Computed values

* ScNi2TaO6 (R3): CHGNet 0.3.0 (machine-learned potential) average volume per atom 11.1 Å3/atom
* Dy2MgS3 (P-3m1, No. 164): PET-OMat-S (machine-learned potential) elastic stiffness coefficient c44 58.42 GPa, Voigt-Reuss-Hill Poisson ratio ν_VRH 0.287, isotropic aggregate VP 4.760 km/s, transverse acoustic velocity vT in polycrystalline form 2.602 km/s, ΘD (elastic) 317.5 K
* SrCaFeN2 (C2/m): MS2 magnetic moment 0.00 Bohr magnetons per atom
* Ga2CS (P-4m2, No. 115), keeping the Al2CS lattice: rVV10 calculated band gap Eg 0.45 eV
* C10H8 (P21/c, No. 14), P = 1 GPa: LDA hole effective mass (harmonic mean over directions) 2.312 m₀
* Ba2AlGaSn2H2 (P3m1): MACE-MPA-0 (machine-learned potential) average volume per atom 24.4 Å3/atom
* BiAgTe2 (R-3m, No. 166), R-3m starting geometry: MS0 density of states within about 0.4 eV of the Fermi energy 0.247 states/eV per atom
* VZrPbSrO6 (F-43m, No. 216), keeping the SrCaZrVO6 lattice: LDA magnetic moment 0.07 Bohr magnetons per atom
* Cd5HfSc4 (P4/mmm, No. 123): MACE-MPA-0 (machine-learned potential) average volume per atom 22.1 Å3/atom
* CoHf2Ge2 (C2/m, No. 12), P = 15 GPa: r2SCAN (remark: doubtful) c 9.251 Å
* TaFeNi2O6 (R3, No. 146): r2SCAN (remark: doubtful) average electron effective mass 5.50 m₀
* In9Ir2La (P6/mmm, No. 191): TM (remark: doubtful: it includes the strain energy of another functional's geometry) ΔEf -0.23 eV per atom
* Al5Co6Si (Cmmm, No. 65): SevenNet-l3i5 (machine-learned potential) lowest ω_opt(Γ) (< 0 if imaginary) 126.7 cm⁻¹
* LuZrSi2 (Amm2): PBEsol average volume per atom 18.2 Å3/atom
* NiPb2F6 (P-3m1, No. 164): rMGGAC calculated band gap Eg 3.64 eV
* Mn3N2 (I4/mmm), -1.5% uniaxial strain along [001]: r2SCAN (remark: not the ground state) magnetic moment 1.74 Bohr magnetons per atom
* AlInPAs (P3m1, No. 156): PBEsol ΔEf -0.33 eV per atom
* NiAs-type TiTe (P63/mmc, No. 194), P = 3 GPa: r2SCAN average volume per atom 20.7 Å3/atom [expt.: TiTe (P63/mmc) at ambient pressure: volume = 20.34 Å³/atom (diffraction)]
* Zr3HfCa4S12 (Pm, No. 6): PBEsol hole effective mass (harmonic mean over directions) 0.661 m₀
* Al2CuRu (P4/mmm, No. 123): PBEsol a 3.039 Å, c 5.660 Å, density ρ 6.944 g/cc, average nearest-neighbor distance 2.562 Å
* PdMg2 (Fm-3m, No. 225): EAM (force field) isotropic aggregate VP 3.880 km/s, transverse acoustic velocity vT in polycrystalline form 1.288 km/s, ΘD (elastic) 151.5 K
* CsLiCdSe2 (P2/m): PBEsol (remark: doubtful: it relaxed to a cell whose proportions differ from the given one's by over 8%) energy relative to the ordered I-4m2 structure 12.63 meV per atom
* VK3Te4 (I-43m, No. 217): PBEsol ΔEf -0.66 eV per atom
* Zn2CuPdSr4 (P-6m2, No. 187): HSE06 calculated band gap Eg 0.00 eV
* alpha-SnSe, under uniaxial strain of -0.75% in the [001] direction: r²SCAN+rVV10 a 11.61 Å, b lattice parameter 4.142 Å, c 4.538 Å, density ρ 6.015 g/cc, average nearest-neighbor distance 2.754 Å, shortest Se nearest-neighbour distance 2.754 Å [expt.: SnSe (orthorhombic Pnma): a = 11.48 Å (Pnma setting, powder X-ray diffraction, on the paper's own axes); unstrained SnSe (Pnma): density = 6.18 g/cm³ (theoretical (fully dense) density)]
* Sn2La4O (I4/mmm, No. 139): LAK (remark: doubtful: it includes the strain energy of another functional's geometry) ΔEf -1.44 eV per atom
* AlNiMg2 (P63/mmc, No. 194), under uniaxial strain of +1.5% in the [1-100] direction: EAM (force field) average volume per atom 19.1 Å3/atom
* Mg7SnS6Se2 (P3m1, No. 156): PBEsol calculated band gap Eg 1.08 eV
* SrNiTeO6 (P312): MS1 average electron effective mass 2.16 m₀
* NaCl-type InTe, P = 1.5 GPa: r2SCAN bulk modulus K 53 GPa [expt.: InTe (6-coordinate, Fm-3m) at ambient pressure: bulk modulus = 69.7 GPa]
* NbScBa2O6 (Amm2, No. 38), -4.5% equibiaxial strain in (010): LDA average electron effective mass 0.82 m₀
* LiInGeS4 (I-4): PET-OMAD-S+D3(BJ) (machine-learned potential) elastic stiffness coefficient c44 27.19 GPa, Voigt-Reuss-Hill Poisson ratio ν_VRH 0.305, isotropic aggregate VP 3.880 km/s, transverse acoustic velocity vT in polycrystalline form 2.056 km/s, ΘD (elastic) 244.4 K